{"formula": "ordered Sn₀.₅Si₀.₅P", "sg": "I4̄2d", "xc": "PET-MAD-S 1.6 (machine-learned potential)", "remark": "doubtful: the cell is unstable against strain in DFT", "C11 [GPa]": 103.3, "C12 [GPa]": 55.69, "C13 [GPa]": 31.70, "C33 [GPa]": 49.89, "C44 [GPa]": 21.34}
{"formula": "La₂Ga₂ZnCd", "sg": "P3̄m1", "xc": "r2SCAN", "ΔHf [eV atom⁻¹]": -0.6}
{"formula": "KHTeO3", "sg": "P-1", "xc": "HSEsol", "computed band gap [eV]": 4.5}
{"formula": "CrV₂S₄", "sg": "P1̄", "xc": "BEEF-vdW", "net magnetization [Bohr magnetons per atom]": 0.0}
{"formula": "AuVF6", "sg": "R-3", "case": "+3% uniaxial strain along [0001]", "xc": "GW (G0W0 from PBEsol)", "computed minimum vertical band gap [eV]": 2.641}
{"formula": "A7 P", "case": "(0001) biaxial strain, ε = -2%", "xc": "HSE06+D3(BJ)", "computed band gap [eV]": 0.0, "lab value": "unstrained P (black phosphorus (orthorhombic), Cmce): band gap = 0.33 eV (4.4 K, scanning tunneling spectroscopy)"}
{"formula": "tetragonal AgInSe₂", "case": "+2.4% [001] uniaxial strain", "xc": "PBEsol", "E_strain [meV per atom]": 1.169, "uniaxial normal stress (compression negative) [GPa]": 0.605}
{"formula": "Mg₂CuAlSe₄", "sg": "I4̄2m", "xc": "PET-OMat-S (machine-learned potential)", "cell volume per atom [Å3/atom]": 24}